DFT results

YLuN2 (P4/mmm, No. 123); DFT-LDA; bulk modulus 193 GPa
TiNbO4 (I-4m2), (100) surface, 7.9 Å film; GGA-PBE; work function 3.81 eV
millerite (NiS) (R3m); GGA-PBEsol; volume 13.2 Å³/atom; vs expt.: volume = 14.02 Å³/atom (diffraction)
LiMg2Sn (Cm, No. 8); MACE-MPA-0 (machine-learned potential); formation energy -0.14 eV/atom
Zr2CN (R-3m), (10-10) surface, 5.6 Å film; GGA-PBE (remark: doubtful: it includes the strain energy of another functional's geometry); surface energy 3.20 J/m2
CoNi4Al2Si3 (Amm2, No. 38), point defect Ag(Ni) (next to 2 Al, 6 Ni and 6 Si), 25% Ag substitution; GGA-PBEsol; density of states within about 0.4 eV of the Fermi level 0.463 states/eV per atom
ordered Ge2Sn0.5Si0.5N4 (R3m, No. 160); r²SCAN (remark: doubtful: it includes the strain energy of another functional's geometry); formation energy -0.10 eV/atom
PdNi (R-3m, No. 166), (10-11) face, 7.0 Å thick film; GGA-PBE; net magnetic moment 0.54 μB/atom